compound & symmetry & system & method & remark & result & measured \\
\hline
elemental silver & - & - & PBEsol & doubtful & Poisson's ratio (Hill average) 0.368; longitudinal speed of sound in a polycrystal 3.931 km/s & Poisson's ratio 0.38 (bulk), longitudinal speed of sound 3704 m/s (293 K) \\
CSiO$_4$ & C2 & - & revPBE & doubtful & hole mass (harmonic mean over directions) 3.106 m_e & - \\
YHg & Pm$\bar{3}$m & - & PBE & - & elastic constant C44 35.96 GPa; Poisson's ratio (Hill average) 0.315; longitudinal speed of sound in a polycrystal 3.307 km/s; transverse speed of sound in a polycrystal 1.719 km/s; elastic Debye temperature 193.3 K & - \\
Sc2Ge2Te5 & P-3m1 & -2.4% biaxial strain in the (0001) plane & rev-vdW-DF2 & - & volume 27.6 Å³/atom & - \\
monoclinic InVP2Cl2 & #6 & - & r2SCAN+rVV10 & - & calculated band gap 0.53 eV & - \\
SnWO$_5$ & Pmc2$_1$ & - & PBEsol & - & volume 16.0 Å³/atom & - \\
ordered Sn$_{0.125}$Si$_{0.875}$C & P3m1 & - & PET-OMAD-S (machine-learned potential) & without LO-TO splitting & highest zone-center phonon frequency 900 cm-1 & - \\
ScYAl$_2$O$_6$ & R3 & - & PBEsol & - & formation energy -3.39 eV/atom & - \\
In$_2$PBr & Pmn2$_1$ & +3% [100] uniaxial strain & PBE+D3(BJ) & - & volume 29.9 Å³/atom & - \\
CsLaSi$_4$ & Pmmm & - & LDA & - & density of states within about 0.2 eV of the Fermi level 0.320 states/eV per atom & - \\
Mg$_2$CdZnO$_4$ & Pm & biaxial ε$_∥$ = +1%, (001) plane & PBEsol & doubtful & static dielectric constant 8.2 & - \\
ordered PdGe$_{0.5}$Si$_{0.5}$ & P2$_1$/m & [001]–[100] shear strain: +1.5% & MACE-MPA-0 (machine-learned potential) & - & energy relative to the unstrained cell 0.850 meV/atom; shear stress 1.168 GPa & - \\
MnCoPd$_6$ & P4/mmm & - & MACE-MPA-0 (machine-learned potential) & - & bulk modulus 149 GPa & - \\
BiAlO$_3$ & Imma & - & SevenNet-0 (machine-learned potential) & - & volume 11.0 Å³/atom & - \\
ordered NiGe$_{0.5}$Si$_{0.5}$ & P2$_1$/m & biaxially strained by +2% in the (001) plane, cell otherwise fixed & PBEsol & doubtful & energy relative to the unstrained cell 11.84 meV/atom & - \\
GaAsP$_2$ & - & 2D form, uniaxially strained by +0.75% along a shortest lattice vector & WC & doubtful & ionization energy 5.56 eV & - \\
LiBiS$_3$ & R$\bar{3}$c & - & PBEsol & doubtful: it relaxed to a cell whose proportions differ from the given one's by over 8% & volume 21.9 Å³/atom & - \\
Hf$_2$WTiO$_8$ & Cmm2 & -1.2% [001] uniaxial strain & PET-OMat-S (machine-learned potential) & - & volume 12.1 Å³/atom & - \\
Zr2Co2In & P4/mbm & - & PBEsol & - & formation energy -0.40 eV/atom & - \\
Pb$_2$NbSnO$_6$ & Fm$\bar{3}$m & - & r2SCAN & - & calculated band gap 0.00 eV & - \\
Mo$_4$SSe$_5$Te$_2$ & P3m1 & P3m1 configuration, 15% heteroatomic pairs & PBE+D3(BJ) & - & volume 20.4 Å³/atom & - \\
Pb2ZrTiO6 & P4/mmm & at 5 GPa & PBEsol & - & change in volume -2.599 % & - \\
ordered InSe$_{0.75}$S$_{0.25}$ & R3m & - & r2SCAN+D3(BJ) & - & hole mass (harmonic mean over directions) 0.179 m_e & - \\
TaAg & Cmmm & - & PBE & doubtful: it includes the strain energy of another functional's geometry & formation energy 0.37 eV/atom & - \\
Li$_4$Co$_3$Ge & R32 & - & PBE & - & net magnetic moment 0.37 μB/atom & - \\
Mo$_4$ZrN$_5$ & Immm & - & PBE & - & density of states within about 0.2 eV of the Fermi level 0.536 states/eV per atom & - \\
B2 iron monoaluminide & - & biaxial ε$_∥$ = +2.4%, (001) plane & r2SCAN & doubtful & volume 11.8 Å³/atom & unstrained FeAl (Pm-3m): volume 12.32 Å³/atom (diffraction) \\
Al3GaSb2As2 & Fmm2 & +1.6% biaxial strain in the (001) plane & LAK & - & mean electron effective mass 0.17 m_e & - \\
SnHfO4 & P-421m & - & PBE0@PBE & - & calculated band gap 5.18 eV & - \\
strontium titanium oxide & P4mm & biaxially strained by +1.6% in the (001) plane, cell otherwise fixed & r2SCAN & - & mean electron effective mass 0.64 m_e & SrTiO3 (Pm-3m): electron mass 1.5 mₑ (a cyclotron mass, at a low temperature, by quantum oscillations, on electron-doped single crystals) \\
palladium monosilicide & P2$_1$3 & - & revPBE & doubtful: it includes the strain energy of another functional's geometry & formation energy -0.33 eV/atom & PdSi (Pnma): formation enthalpy -57.8 kJ/mol \\
CuZnO$_2$ & P$\bar{4}$m2 & - & SevenNet-l3i5 (machine-learned potential) & - & lowest optical phonon at the zone centre (negative if imaginary) 87.49 cm⁻¹ & - \\